{"compound": "chalcopyrite CuBSe2", "space_group": "I-42d", "method": "HSE06", "theoretical band gap Eg [eV]": 2.42}
{"compound": "CaNi", "space_group": "P63/mmc", "method": "HSE06", "theoretical band gap Eg [eV]": 0.00}
{"compound": "zinc-blende AlP", "space_group": "F-43m", "method": "HISS", "theoretical band gap Eg [eV]": 2.63, "experimental value": "band gap 2.45 eV (300 K, indirect absorption edge)"}
{"compound": "Ga3AlP3Sb", "space_group": "Amm2", "system": "lattice fixed to that of Ga3AlAs3Sb", "method": "LDA", "remark": "doubtful: the gap is so narrow that the bands may be crossed or inverted", "theoretical band gap Eg [eV]": 0.08}
{"compound": "WTiN", "space_group": "C2/m", "system": "lattice fixed to that of WMoN", "method": "HSE06", "theoretical band gap Eg [eV]": 0.00}
{"compound": "YTi2N3", "space_group": "I4/mmm", "system": "under 4.5 GPa", "method": "HSE06", "theoretical band gap Eg [eV]": 0.00}
{"compound": "SnCoGe", "space_group": "F-43m", "method": "revTPSS", "theoretical band gap Eg [eV]": 0.00}
{"compound": "Sr2BrCl3", "space_group": "P-4m2", "method": "HSE06", "theoretical band gap Eg [eV]": 5.89}